Calculated properties

| formula | space group | theory | cell volume per atom [Å³ per atom] | experiment |
|---|---|---|---|---|
| Y3Sc2Al3O12 | Ia-3d | HSE06 | 11.7 | volume 11.55 Å³/atom (diffraction) |
| YVO₄ | I4₁/amd | r²SCAN+rVV10 | 13.2 | volume 13.28 Å³/atom (diffraction) |
| LaAl | Cmcm | PBEsol | 25.5 | - |
| Cs₂TlAgBr₆ | Fm-3m | PBEsol | 33.3 | - |
| CuHg(SeO3)2 | P21/c | r²SCAN | 14.8 | volume 14.51 Å³/atom (293 K, diffraction) |
| Zr₂Ag | I4/mmm | HSE06+D3 | 20.2 | volume 21.08 Å³/atom (diffraction) |
| Ti2InC | P63/mmc | optB86b-vdW | 14.9 | - |
| alpha-spodumene (LiAlSi₂O₆) | - | MS2 | 9.7 | volume 9.73 Å³/atom (297 K, diffraction) |
| D022 NbAl₃ | - | AM05 | 15.6 | - |
| half-Heusler HfNiSn | F-43m | r²SCAN | 18.7 | volume 18.77 Å³/atom (diffraction) |
| K₃Ta₂AsSe₁₁ | Cc | r²SCAN0 | 28.8 | volume 27.78 Å³/atom (diffraction) |
| Na₃AlF₆ | P2₁/c | LAK | 11.3 | volume 11.74 Å³/atom (diffraction) |
| Pd₂ZrGa | Fm-3m | LAK | 17.3 | - |
| BeTe | F-43m | r²SCAN+D4 | 22.4 | - |
| LiBaB9O15 | R-3c | HSEsol | 11.3 | volume 11.37 Å³/atom (293 K, diffraction) |
| O3-LiVO₂ | - | rev-vdW-DF2 | 8.6 | - |